| crystal | symmetry | case | expt. | functional | remark | result |
|---|---|---|---|---|---|---|
| rhombohedral LaAlGa2O6 | R-3, #148 | - | - | MACE-MPA-0 (machine-learned potential) | - | B0 137 GPa |
| monoclinic Ba3TaS6 | C2/m, #12 | - | - | r2SCAN meta-GGA | - | average first-shell bond length around the S site 2.443 Å |
| monoclinic K2PuCl6 | C2/m, #12 | - | - | LDA+U+SOC | - | maximum local spin moment 3.681 μB; largest orbital moment magnitude on any atom 4.301 μB |
| trigonal Pt3Pd2Cu | P-3m1, #164 | at p = 6 GPa | - | r2SCAN meta-GGA | - | optical reflectivity at a wavelength of 589 nm 73.33 %; refractive index at 589 nm 1.974; absorption index k at 589 nm 4.556; refractive index at 193 nm 1.277; absorption index k at 193 nm 1.481 |
| rhombohedral Ga4Al3As3Sb4 | R3m, #160 | - | - | SCAN+rVV10 | doubtful: it includes the strain energy of another functional's geometry | E_f -0.2 eV per atom |
| paraelectric lithium metatantalate | - | - | LiTaO3 (rhombohedral, R3c): formation enthalpy = -1416 kJ/mol, or -2.935 eV/atom (powder, 298 K, oxide melt solution calorimetry with thermochemical cycle) | HSE06 hybrid DFT | - | E_f -2.8 eV per atom |
| orthorhombic Ag2InAsS4 | Ama2, #40 | - | - | r2SCAN meta-GGA | - | mean atomic volume 24 Å^3/atom |
| trigonal dimagnesium silicate (Mg2SiO4) | P-3m1, #164 | - | Mg2SiO4 (Pnma): volume = 10.34 Å³/atom (diffraction) | MS2 | - | mean atomic volume 10 Å^3/atom |
| monoclinic Pt2Sn3 | P2_1/m, #11 | - | - | r2SCAN meta-GGA | - | minimum distance from Pt to its nearest neighbors 2.660 Å; largest Pt–ligand distance in the first coordination shell 3.391 Å |
| InAl2Sb3 | Imm2 | +1.5% shear strain between [010] and [100] | - | DFT (PBEsol) | - | me* 0.05 m0 |
| AgZn5 | Cmmm | - | - | vdW-DF-cx | - | DOS within ~0.2 eV of EF 0.285 states/eV per atom |
| tetragonal BaAuP | I-4m2, #119 | - | - | r2SCAN meta-GGA | without LO-TO splitting | highest Γ-point phonon frequency 293 1/cm |
| trigonal CaK2Se2 | P-3m1, #164 | biaxially strained by -0.8% in the (10-10) plane | - | HSE06 hybrid DFT | - | unit-cell parameter c 8.077 Å; crystal density 2.899 g/cm3; average nearest-neighbor distance 3.089 Å; minimum distance from Ca to its nearest neighbors 3.128 Å; largest Ca–ligand distance in the first coordination shell 3.175 Å; strain along the (10-10) plane normal 0.810 % |
| HfTiTa2Si4 | Pmmm | - | - | optB88-vdW | doubtful: it includes the strain energy of another functional's geometry | E_f -0.3 eV per atom |
| triclinic C12H8N2Te4 | P-1, #2 | biaxially strained by +2% in the (001) plane | - | rVV10 | - | calculated bandgap 0.0 eV |
| rhombohedral CaNiSi2 | R-3m, #166 | - | - | DFT (PBEsol) | - | Debye temperature from elastic wave velocities 479.9 K |
| tetragonal LaNiGa3 | I4mm, #107 | -0.75% uniaxial strain parallel to [001] | - | r2SCAN meta-GGA | - | mean atomic volume 19 Å^3/atom |
| orthorhombic HfZr2N | Immm, #71 | biaxially strained by -0.75% in the (001) plane | - | r2SCAN meta-GGA | - | DOS within ~0.2 eV of EF 0.483 states/eV per atom; avg. Fermi velocity vF 4.050 10⁵ m/s; energy relative to the unstrained structure 2.348 meV per atom; average in-plane normal stress (+ tensile, − compressive) -2.684 GPa |
| tetragonal TiRhCoTl | I-4m2, #119 | - | - | PET-OMat-S (machine-learned potential) | - | E_f -0.1 eV per atom |
| HfZr2NbO8 | I4/mmm | - | - | PBEsol+DMFT | - | calculated bandgap 0.6 eV |
| rhombohedral Ga7As6Sb | R3m, #160 | biaxially strained by +2% in the (0001) plane | - | r2SCAN meta-GGA | - | unit-cell edge length a 4.137 Å; unit-cell parameter c 68.99 Å; crystal density 5.160 g/cm3; average nearest-neighbor distance 2.470 Å; minimum distance from As to its nearest neighbors 2.449 Å; largest As–ligand distance in the first coordination shell 2.511 Å |
| tetragonal Mn4FeIr3 | I4/mmm, #139 | - | - | DFT (PBEsol) | - | B0 250 GPa |
| orthorhombic Hf2CrMoN2 | Amm2, #38 | - | - | HSE06 hybrid DFT | - | E_f -0.8 eV per atom |
| tetragonal Al2GeSe | I-42d, #122 | -2.4% biaxial strain in (001), no Poisson relaxation | - | DFT-LDA | - | me* 0.32 m0 |